Computed values

Task: estimate the DFT-HSE06 result for MgWN2 (space group No. 160).
Answer: computed VBM–CBM gap 1.68 eV

Q: What does DFT-r2SCAN give for CdSc22TcSe24S24 (space group P1)?
A: The average volume per atom is 21.6 A^3/atom.

Q: What does the study of a defect (r²SCAN+rVV10, against HSE06's band edges) give for Sn-site In in Mg3HfSn4I18 (space group No. 5)?
A: The dopant formation energy ΔE_f at E_F = E_VBM + E_g/2 is 0.39 eV.

Task: estimate the DFT-r2SCAN result for ZnB12N2 (space group No. 166).
Answer: net magnetic moment μ 0.00 Bohr magnetons per atom

Task: estimate the r²SCAN+rVV10 result for VIn15P16 (space group I-43m).
Answer: D_calc 4.68 g/cc, signed distance to the hull of all other phases (positive above) 46 meV/atom and atomisation energy per atom 3.51 eV per atom

Q: What does DFT-r2SCAN give for a dilute As solute in CoNiSi2 (space group P21)?
A: The As solution enthalpy is 1.46 eV, the solution energy of As referenced to its chemical potential at saturation is 1.63 eV, the change in supercell volume due to one As atom is 4.0 Å³ and the heat of solution at saturation minus that from the element is 0.17 eV.

Task: estimate the r²SCAN+rVV10 result for In2O3 (space group No. 164) (spin polarization neglected).
Answer: average volume per atom 13.9 A^3/atom
In the lab, In2O3 (R-3c) shows a volume of 12.61 Å³/atom (diffraction).

Q: What does r²SCAN+rVV10 give for Na5WSbSe8 (space group Pnc2)?
A: The formation enthalpy is -0.82 eV per atom.